Compound & Symmetry & System & Functional & Remark & Result & experimental value \\
\hline
Ba2Ir3O8 & C2/m & - & r²SCAN & - & formation energy -1.58 eV/atom & - \\
orthorhombic Ca$_{7}$Al$_{4}$Ge$_{6}$ & Amm2, orthorhombic & - & r²SCAN & - & density 3.33 g/cm³; energy above competing phases 35 meV/atom; cohesive energy 3.67 eV/atom; states at Fermi level 0.32 per eV per atom & - \\
triclinic AgBi$_{8}$Sc$_{7}$(BO$_{3}$)$_{16}$ & P$\bar{1}$, triclinic & - & r2SCANh & with spin-orbit coupling & energy above competing phases 21 meV/atom & - \\
Li10SrLa4Al4SiO20 & Cm & (221) surface & r²SCAN & - & surface energy 1.29 J/m2 & - \\
cubic Tb$_{6}$Mg$_{23}$ & Fm$\bar{3}$m, cubic & - & r²SCAN & - & volume 24.8 Å³/atom & - \\
orthorhombic NiIn & Cmcm, orthorhombic & - & r²SCAN & - & density 9.10 g/cm³; cohesive energy 3.58 eV/atom; states at Fermi level 0.526 per eV per atom & - \\
tetragonal Li$_{2}$CaSiO$_{4}$ & I$\bar{4}$2m, tetragonal & - & an estimate of Ce³⁺'s light (PBEsol ΔSCF and a learned potential's force constants) & - & estimated Stokes shift of Ce³⁺ 0.19 eV; estimated width of each of Ce³⁺'s two emission bands at 300 K 181 meV & - \\
orthorhombic Ni$_{2}$Pt & Cmcm, orthorhombic & - & r²SCAN & - & largest atomic moment 0.92 μB; magnetisation 0.63 T; size of the spin polarisation at Fermi level 77 %; lead of parallel spins over the best other order 43 meV per magnetic atom & - \\
orthorhombic ZnSiSe$_{2}$ & Pnma, orthorhombic & - & r2SCAN+rVV10 & - & bulk modulus 33 GPa & - \\
Ba3YIn2O4 & P-42m & - & GGA-PBEsol & - & volume 22.4 Å³/atom & - \\
triclinic Ba$_{2}$Sr$_{2}$BiNi$_{8}$V$_{7}$O$_{32}$ & P1, triclinic & - & r2SCAN+U & - & largest atomic moment 1.69 μB; magnetisation 0.00 T; lead of parallel spins over the best other order -12 meV per magnetic atom & - \\
monoclinic TlNb$_{3}$O$_{8}$ & P2$_{1}$/m, monoclinic & - & r²SCAN & - & density 5.28 g/cm³; energy above competing phases 6 meV/atom; cohesive energy 6.34 eV/atom & - \\
cubic Co$_{3}$AlB & Pm$\bar{3}$m, cubic & - & r²SCAN & - & density 6.77 g/cm³; energy above competing phases 190 meV/atom; cohesive energy 4.93 eV/atom; states at Fermi level 0.34 per eV per atom & - \\
FeNiSb6 & C2/m & - & r²SCAN & - & density 7.45 g/cm³; energy above competing phases -5 meV/atom; cohesive energy 3.15 eV/atom; states at Fermi level 0.00 per eV per atom & Fe0.5Ni0.5Sb3 (alloy, skutterudite, Im-3): density = 7.47 g/cm³ (298 K, X-ray density) \\
PbAl₂CdHf₈N₅ & P3m1 & - & GGA-PBEsol & - & volume 15.4 Å³/atom & - \\
CsY2Au6 & P6/mmm & compare: mixture & BEEF-vdW & - & formation energy in BEEF-vdW -0.634 eV per atom; spread of the formation energy over BEEF-vdW's ensemble 0.127 eV per atom; spread of the energy above the mixture of its competing phases 25 meV per atom; share of the ensemble in which it lies below the mixture of its competing phases 0.00 % & - \\
orthorhombic HfAs$_{2}$ & Pnma, orthorhombic & - & r²SCAN & - & density 9.70 g/cm³; energy above competing phases -29 meV/atom; cohesive energy 4.90 eV/atom; states at Fermi level 0.09 per eV per atom & - \\
monoclinic LaCu$_{2}$O$_{4}$ & C2/c, monoclinic & - & r2SCAN+U+rVV10 & - & shear modulus 52 GPa; Young's modulus 141 GPa & - \\
corundum-type V2O3 & R-3c & - & r²SCAN & - & mean surface energy of the equilibrium shape 1.48 J/m²; share of the equilibrium shape on its main form of face 41 %; flatness of the equilibrium shape 1; elongation of the equilibrium shape 1.02; sphericity of the equilibrium shape 0.95; formation energy of a 5 nm particle -2.537 eV per atom & - \\
tetragonal SmRh$_{2}$Si$_{2}$ & I4/mmm, tetragonal & (103) face & r²SCAN & - & surface energy 1.67 J/m2 & - \\
Hf2Ge2TeSe & P4mm & - & r2SCAN+rVV10 & - & shear modulus 53 GPa; Young's modulus 128 GPa & - \\
rhombohedral Ti$_{3}$GaAlC$_{2}$ & R3m, rhombohedral & - & r²SCAN & - & volume 13.0 Å³/atom & - \\
Mo7Si15BAsO48 & P1 & - & r2SCAN+U & - & volume 12.0 Å³/atom & - \\
tetragonal Zr$_{2}$NbVSi$_{2}$ & P$\bar{4}$m2, tetragonal & (001) face & r²SCAN & - & surface energy 2.17 J/m2 & - \\
Cu2Te2Se & P-1 & - & HSE & - & calculated band gap 0.00 eV & - \\
BaBeSiO2F4 & P21 & - & HSE & - & calculated least direct gap 7.59 eV & - \\
tetragonal GaPaO$_{4}$ & I4$_{1}$/a, tetragonal & neutral V$_{\mathrm{O}}$ & HSE & - & change of the net moment by a vacancy 0.00 μB & - \\
Hf9N8Te8 & R-3m & - & r²SCAN & - & resistivity times mean free path 34.7 10⁻¹⁶ Ω m²; resistivity times mean free path, along the best axis 23.7 10⁻¹⁶ Ω m²; resistivity times mean free path, along the worst axis 432.6 10⁻¹⁶ Ω m²; spin polarisation of the current, negative for the minority spin 0.00 % & - \\
orthorhombic Pt$_{31}$SnS$_{32}$ & Imm2, orthorhombic & - & r2SCANh & - & density 9.95 g/cm³; energy above competing phases 17 meV/atom & - \\
RhPtGe4 & P4/mmm & (102) surface & r²SCAN & - & work function 4.66 eV & - \\
rhombohedral TlErZnS$_{3}$ & R3m, rhombohedral & - & HSE & 4f levels left out & calculated least direct gap 2.76 eV; calculated band gap with spin-orbit coupling 1.97 eV & - \\
tetragonal PdBi$_{2}$ & - & - & r²SCAN & - & magnetic moment 0.00 μB/atom & - \\